DFT results

HSE06 run on Mg3Cd2HgTe6 [P3m1], Cd_Mg^{×} center (site 3 of 3), supercell size: 48 atoms, reference: pure elements (remark: doubtful: it includes the strain energy of another functional's geometry) finished: formation energy E_f = 0.89 eV
SOGGA run on Ga3AlP3As [Pmm2], Ga_As^{×} center (next to 4 Al), supercell size: 32 atoms, reference: pure elements (remark: doubtful: it includes the strain energy of another functional's geometry) finished: formation energy E_f = 2.68 eV
HSE06 run on Zr3Ti4N7 [R-3m] finished: average DOS within approximately ±0.4 eV of the Fermi level = 0.308 states/eV per atom
LDA run on InGa4P4As(0 1 0) surface [Cm], slab thickness = 7.9 Å finished: EA = 4.31 eV
r²SCAN run on Cr2Rh5(0 0 1) surface [C2/c], slab thickness = 6.7 Å (remark: doubtful) finished: average DOS within approximately ±0.2 eV of the Fermi level = 1.059 states/eV per atom, spin polarisation in the vicinity of the Fermi level = 39.84 %, largest local spin magnetic moment μ_spin = 3.405 μ_B
HSE06 run on ScTaCo2Bi2(1 1 0) surface [Pmn21], slab thickness = 7.7 Å finished: surface formation energy = 1.79 J m⁻²
HISS run on IrCoPtAl(1 1 0) surface [P4mm], slab thickness = 7.8 Å finished: computed energy band gap = 0.00 eV
mBEEF run on UFe4Al8 [C2/m], V_Al^{×} center (12-fold site), 26-atom simulation cell finished: average DOS within approximately ±0.4 eV of the Fermi level = 0.714 states/eV per atom, spin polarisation in the vicinity of the Fermi level = -3.24 %, cell spin magnetic moment = 18.17 μ_B, largest local spin magnetic moment μ_spin = 2.108 μ_B
SG4 run on Ti5NbC2N4 [P3m1], neutral Ti vacancy (site 5 of 5), 48-atom cell finished: average DOS within approximately ±0.4 eV of the Fermi level = 0.323 states/eV per atom
r²SCAN+SOC run on Ba3YSb3 [C2/c], Ca_Ba center (4-fold site), substituted fraction x = 1/12 (remark: doubtful: it includes the strain energy of another functional's geometry) finished: substitutional energy = 0.42 eV
r²SCAN+rVV10 run on Ga3Al4N7 [Cm], Ge_Ga center (site 1 of 3), substituted fraction x = 1/6 finished: computed max. energy gap near E_F = 3.381 eV, computed ε(lowest unoccupied) − ε(highest occupied) = 0.000 eV
GGA-PBEsol run on Rh5Ge3(1 0 0) surface [Pbam], slab thickness = 13.5 Å finished: computed energy band gap = 0.00 eV [measured: bulk Rh5Ge3 (Pbam): band gap 0 eV (a metal, no gap)]
r²SCAN run on Ca6O5F(0 1 0) surface [C2/m], slab thickness = 10.1 Å finished: surface formation energy = 1.27 J m⁻²
HSE06 run on Rb2CaZnF6 [Fm-3m], Br_F center, substituted fraction x = 1/24 (remark: doubtful: it includes the strain energy of another functional's geometry) finished: substitutional energy = 3.52 eV
r²SCAN run on V4Pd [Fmmm] finished: cell length a = 3.098 angstrom, cell length b = 4.277 angstrom, c-axis lattice parameter = 20.47 angstrom, calculated density = 7.596 g cm⁻³, ⟨d_NN⟩ = 2.523 angstrom, minimum distance between any two atoms = 2.494 angstrom
HSE06 run on Cs2NaYCl6 [Fm-3m], V_Cl^{×} center, 30-atom simulation cell finished: computed max. energy gap near E_F = 4.574 eV, computed ε(lowest unoccupied) − ε(highest occupied) = 1.044 eV, cell spin magnetic moment = 1 μ_B, largest local spin magnetic moment μ_spin = 0.123 μ_B
r²SCAN run on KGaPo2 [I4/mcm] finished: enthalpy of formation = -0.66 eV atom⁻¹
r²SCAN run on BaFeTeO6 [P312], V_O^{×} center, supercell size: 27 atoms, reference: pure elements (remark: doubtful: the reference from which the result counts may be unsound) finished: formation energy E_f = 1.42 eV
PET-OMat-S (machine-learned potential) run on MnFe3Pt2Al6 [I4mm] finished: transverse wave speed c_T in a polycrystalline solid = 2.957 km s⁻¹, Debye temperature from elastic constants = 420.8 K
r²SCAN run on CrB-type NbB, P_B center, substituted fraction x = 1/14 finished: cell length a = 3.323 angstrom, cell length b = 8.770 angstrom, c-axis lattice parameter = 3.192 angstrom, average of the 2 shortest interatomic distances from the doping site = 2.064 angstrom, relative change in volume per atom = 1.852 %
rev-vdW-DF2 run on Mo3ReS6Se2 [Pmm2], neutral S-on-Se antisite, 24-atom cell, from the pure elements (remark: doubtful: the cells may differ in a second way, such as a distortion that only some of them made, so their differences needn't come from the stated change) finished: formation energy E_f = -0.77 eV
HSEsol run on YSeF [P4/nmm] finished: computed E_g^dir = 1.744 eV, orientationally averaged effective hole mass (harmonic average) = 0.421 m₀
LDA run on TlSe-type InGaTe2 (remark: doubtful: it includes the strain energy of another functional's geometry) finished: enthalpy of formation = -0.25 eV atom⁻¹
PET-OMat-S (machine-learned potential) run on AuCu3-type UPb3 [Pm-3m] (remark: not the ground state) finished: cell volume per atom = 28.6 A^3/atom [measured: volume 27.36 Å³/atom (diffraction)]
r²SCAN run on Mg3BN3(1 1 0) surface [P4/mmm], slab thickness = 10.9 Å finished: surface formation energy = 0.82 J m⁻²
HSE06 run on ScZrSnC(11-20) surface [P-6m2], slab thickness = 5.0 Å (remark: doubtful: it includes the strain energy of another functional's geometry) finished: surface formation energy = 1.90 J m⁻²
r²SCAN run on Mn6N [C2/m], neutral C interstitial, 28-atom cell finished: average DOS within approximately ±0.4 eV of the Fermi level = 1.102 states/eV per atom
PET-MAD-S 1.6 (machine-learned potential) run on MgGePAs [I212121] finished: VRH shear modulus G = 30.15 GPa, E_VRH = 77.64 GPa, ω_max(Γ) of the simulation cell = 359.5 cm-1, isotropic Poisson ratio (VRH) = 0.288, polycrystalline P-wave velocity = 5.306 km s⁻¹, transverse wave speed c_T in a polycrystalline solid = 2.897 km s⁻¹
WC run on V5Au(1 0 0) surface [Cmmm], slab thickness = 8.7 Å (remark: doubtful: it includes the strain energy of another functional's geometry) finished: surface formation energy = 2.70 J m⁻²
PBEsol+DMFT run on Mn2VPO7 [Cm] finished: largest paramagnetic-state d-shell local moment at long times = 4.841 μ_B, largest unscreened (instantaneous) d-shell local moment = 4.857 μ_B
HSE06 run on BeZn2Hg2Te5 [P1] finished: mean bond length at the Hg site for 4-fold coordination = 2.826 angstrom
GGA-PBEsol run on HfZrTi2S8, Sn_Ti center in a sheet, substituted fraction x = 1/6 finished: EA = 5.79 eV